Computed values

Crystal; Symmetry; System; Method; Volume [Å³/atom]; expt.
V4CN3; Pm-3m; -; PET-OMat-S (machine-learned potential); 8.8; -
Na; P63/mmc; -; PBE; 37.1; volume = 37.81 Å³/atom (5 K, diffraction)
Mn3Ni3AsP2; P-6; +2.4% biaxial strain in the (0001) plane; SevenNet-0 (machine-learned potential); 12.2; -
NiAs-type cobalt arsenide; -; -; LDA; 13.1; CoAs (Cmcm): volume = 13.43 Å³/atom (diffraction)